Simulation summary

| formula | symmetry | system | expt. | method | remark | result |
|---|---|---|---|---|---|---|
| Mg₃BN₃ | P4/mmm | - | - | WC | doubtful: the gap is so narrow that the bands may be inverted | mean electron mass 0.25 m_e |
| ZnHf₄InC₂ | P6̄m2 | - | - | SCAN+rVV10 | - | density of states within about 0.2 eV of the Fermi level 0.500 states/eV per atom |
| Co₄CuAgAl₄ | Pm | - | - | EAM (force field) | doubtful: it relaxed to a cell whose proportions differ from the given one's by over 8% | volume 14.0 Å³/atom |
| BaSr3Mg2As4 | Cm | +0.75% uniaxial strain along [001] | - | DFT (PBEsol) | - | lowest optical phonon at the zone centre (negative if imaginary) 66.82 cm⁻¹ |
| SrTiF₅ | C2/c | external pressure of 6 GPa | - | DFT (PBEsol) | - | largest spin moment on one atom 0.717 μB |
| Ti₃CuZn₂ | P4mm | - | - | DFT (PBEsol) | - | density of states within about 0.2 eV of the Fermi level 0.800 states/eV per atom; spin polarisation near the Fermi level -2.47 %; shear modulus (Hill average) 47.03 GPa; Young's modulus (Hill average) 125.1 GPa; elastic constant C11 155.6 GPa; elastic constant C12 88.83 GPa |
| CaMoO4 | P4/nbm | - | CaMoO4 (tetragonal scheelite, I41/a): band gap 4.5 eV (single crystal, optical absorption) | DD-r2SCANH | - | theoretical band gap 5.47 eV |
| Ba2Ga3Si | P6/mmm | -3% biaxial strain in the (11-20) plane | - | HSE06 hybrid DFT | - | lowest optical phonon at the zone centre (negative if imaginary) 63.36 cm⁻¹ |
| K₅H₄F | C2/m | - | - | HISS | - | volume 21.6 Å³/atom |
| TaPd₆Al | P4/mmm | - | - | r2SCAN meta-GGA | - | lowest optical phonon at the zone centre (negative if imaginary) 103.3 cm⁻¹ |
| Sr2Au4ZnAgAl4 | C2/m | - | - | WC | - | density of states within about 0.4 eV of the Fermi level 0.348 states/eV per atom |
| ordered W₀.₆₂₅Mo₀.₃₇₅ | P4̄m2 | - | - | HSE06 hybrid DFT | doubtful | density of states within about 0.2 eV of the Fermi level 0.280 states/eV per atom |
| SrCaAuSb | F4̄3m | - | - | HSE06 hybrid DFT | - | theoretical band gap 0.70 eV |
| SrAg₂O₂ | P3̄m1 | - | - | SevenNet-0 (machine-learned potential) | - | volume 17.0 Å³/atom |
| Gd2Si2O7 | C2/m | +1.5% biaxial strain in the (100) plane | - | HSE06 hybrid DFT | without LO-TO splitting | top optical phonon 1075 cm-1 |
| LaAgO₂ | P6₃/mmc | - | - | r2SCAN meta-GGA | - | theoretical band gap 3.31 eV |
| GeS₂-II | - | - | volume 22.88 Å³/atom (diffraction) | rev-vdW-DF2 | - | volume 23.3 Å³/atom |
| D022 VNi₃ | - | [100], [001] shear strain component = +2.25% | - | MEAM (force field) | without LO-TO splitting | top optical phonon 427 cm-1 |
| TaW₃ | P4/mmm | - | - | HISS | - | lowest optical phonon at the zone centre (negative if imaginary) 158.6 cm⁻¹ |
| ordered Cd₀.₆Hg₀.₄S | I4̄m2 | - | - | PET-OMAD-S (machine-learned potential) | - | energy of formation -0.45 eV/atom |
| AgCdAlTe₃ | Cm | - | - | TM | - | theoretical band gap 0.68 eV |
| WS₂ | P6₃mc | cell parameters taken from SnS₂ | - | r2SCAN+rVV10 | - | lowest optical phonon at the zone centre (negative if imaginary) -42.40 cm⁻¹ |
| Dy4Pt4BiSb3 | P-43m | - | - | PET-OMat-S (machine-learned potential) | - | energy of formation -1.16 eV/atom |
| ordered Al₁.₅Ga₀.₅NAs | Cmm2 | - | - | r2SCAN meta-GGA | - | lowest optical phonon at the zone centre (negative if imaginary) 115.9 cm⁻¹ |
| ScZrZn₆ | P6̄m2 | - | - | MACE-MPA-0 (machine-learned potential) | - | volume 16.6 Å³/atom |
| La2GaTe | R-3m | - | - | PET-MAD-S 1.6 (machine-learned potential) | - | shear modulus (Hill average) 19.80 GPa; Young's modulus (Hill average) 52.63 GPa; elastic constant C11 74.70 GPa; elastic constant C12 31.84 GPa; elastic constant C13 45.01 GPa; elastic constant C33 69.75 GPa |
| zircon-type LuVO₄ | - | - | volume 12.80 Å³/atom (298 K, diffraction) | WC | - | volume 12.7 Å³/atom |
| HfZrTaN₃ | C2/c | - | - | PET-OMAD-S (machine-learned potential) | doubtful: the cell and its end members may not have kept one structure | energy of mixing from Hf2TaN3 and Zr2TaN3 in the Immm structure -3.026 meV/atom |
| Sc₂GaN₃ | C2/c | cell parameters taken from Sc₂InN₃ | - | DD-r2SCANH | - | theoretical smallest direct gap 2.602 eV |
| CaCd₂GeSi | I4mm | - | - | r2SCAN+D3(BJ)-ATM | - | density of states within about 0.2 eV of the Fermi level 0.378 states/eV per atom |
| Na₂Pb₂Se₃ | C2/m | - | - | r2SCAN meta-GGA | - | volume 32.6 Å³/atom |
| MgPb₂SnTe₄ | P2/m | - | - | r2SCAN meta-GGA | - | theoretical smallest direct gap 0.606 eV |